Calculated properties

Compound; Symmetry; Case; Theory; Volume [Å³/atom]; experiment
RuSn2; I4/mcm; ε_biax = +2% in the (110) plane; r2SCAN+SOC; 20.1; unstrained RuSn2 (I4/mcm): volume = 19.37 Å³/atom (diffraction)
Zr6PtAl2; P-62m; -; vdW-DF3-opt2; 20.6; -
AlB2N3; Cm; 8 GPa; LDA; 8.0; -
Rb2LuGaBr6; R-3; -; PET-OMAD-S (machine-learned potential); 34.2; -
Hf2Sn3S4Se6; P3m1; -; BEEF-vdW; 27.3; -
Ga3PSb2; P3m1; 2 GPa; r2SCAN; 25.1; -
TaNb5C3; R3; -; PET-MAD-S 1.6 (machine-learned potential); 14.1; -
Mg3Zr; P-6m2; -; PET-OMat-S (machine-learned potential); 22.5; -
orthorhombic AgCNS; Pnnm; -; r2SCAN; 20.2; volume = 20.16 Å³/atom (diffraction)
ZnGa2GeN4; I-42m; ε_biax = +1.5% in the (001) plane; r2SCAN; 11.5; -
Rh4NiPtAl6; I4/mmm; -; HSEsol; 12.9; -
scheelite-type YVO4; -; -; PBE0-1/3+SOC; 11.6; YVO4 (I41/amd): volume = 13.28 Å³/atom (diffraction)
Cd3SSe2; P3m1; -; PBEsol; 27.0; -
CaCuF6; R-3; ε_biax = -0.8% in the (0001) plane; PBEsol; 13.0; -
FrYSe2; R-3m; -1.6% uniaxial deformation along [11-20]; r2SCAN+SOC; 33.1; -
InBPSb; P2_1/m; -; HSE06; 21.1; -